DyAu3Al7 [R-3c]
functional: r²SCAN
mean atomic volume: 17.8 Å3/atom
measured: volume 17.73 Å³/atom (diffraction)

Ga2Ag6Mg [C2/m]
functional: r²SCAN
mean atomic volume: 17.1 Å3/atom

IrYF6 [R-3]
functional: r²SCAN
mean atomic volume: 14.9 Å3/atom

CoFeSi2 [P21]
functional: r²SCAN
mean atomic volume: 10.7 Å3/atom

double perovskite Ba2NiMoO6 [Fm-3m]
functional: r2SCAN+U
mean atomic volume: 13.1 Å3/atom
measured: volume 13.03 Å³/atom (diffraction)

SrPt2GeSi [P4/nmm]
functional: r²SCAN
mean atomic volume: 19.0 Å3/atom

ScHf2Al6 [P6/mmm]
functional: r²SCAN
mean atomic volume: 17.6 Å3/atom

Pd3Ca2Li [R-3m]
functional: r²SCAN
mean atomic volume: 18.6 Å3/atom

PdCuSbSe3 [P212121]
functional: r²SCAN
mean atomic volume: 22.9 Å3/atom

PtNi2Si [I4/mcm]
functional: r²SCAN
mean atomic volume: 11.9 Å3/atom

Ba5PtAg2O [Cmc21]
functional: r²SCAN
mean atomic volume: 36.8 Å3/atom

Cu2CoLa3 [Pnma]
functional: r²SCAN
mean atomic volume: 24.4 Å3/atom

Hf3Pd7 [C2/m]
functional: r²SCAN
mean atomic volume: 16.3 Å3/atom

SnNi2BiO6 [R3]
functional: r2SCAN+U
mean atomic volume: 11.7 Å3/atom

CaNi2Ga5 [Immm]
functional: r²SCAN
mean atomic volume: 16.4 Å3/atom

BiPO4 [I41/amd]
functional: r²SCAN
mean atomic volume: 13.1 Å3/atom
measured: BiPO4 (P21/m): volume 13.44 Å³/atom (diffraction)

Mg3ScLa2 [P4/mmm]
functional: r²SCAN
mean atomic volume: 28.6 Å3/atom

NaPH2Se2 [C2/m]
functional: r2SCAN+rVV10
mean atomic volume: 19.8 Å3/atom

Np2PbCs2Se6 [C2/m]
functional: r2SCAN+rVV10
mean atomic volume: 35.9 Å3/atom

ZnCo4Ti3 [R-3m]
functional: r²SCAN
mean atomic volume: 12.7 Å3/atom

Cu2YSrBaTlO7 [Pm]
functional: r2SCAN+U
mean atomic volume: 13.9 Å3/atom

Cs2RbHgH5 [I4/mcm]
functional: r²SCAN
mean atomic volume: 24.0 Å3/atom

LaTlRb2Br6 [P21/c]
functional: r2SCAN+rVV10
mean atomic volume: 38.4 Å3/atom

SbAsO4 [C2/c]
functional: r²SCAN
mean atomic volume: 12.4 Å3/atom
measured: SbAsO4 (P21/m): volume 14.65 Å³/atom (diffraction)

C10H9BrO2 [P-1]
functional: r2SCAN+rVV10
mean atomic volume: 9.9 Å3/atom
measured: volume 10.47 Å³/atom (100 K, diffraction)

Ni2PdPt [Cmmm]
functional: r²SCAN
mean atomic volume: 13.1 Å3/atom

Au5Mn [Cmmm]
functional: r²SCAN
mean atomic volume: 17.2 Å3/atom

NpTl2Cs3Se6 [C2/m]
functional: r2SCAN+rVV10
mean atomic volume: 32.9 Å3/atom

In2ZnHf4 [Cmmm]
functional: r²SCAN
mean atomic volume: 21.5 Å3/atom

HfI2Br2 [P2/c]
functional: r2SCAN+rVV10
mean atomic volume: 36.5 Å3/atom

CuPd3As [P21/m]
functional: r²SCAN
mean atomic volume: 14.6 Å3/atom

RhLa2Sr [P63/mmc]
functional: r²SCAN
mean atomic volume: 39.4 Å3/atom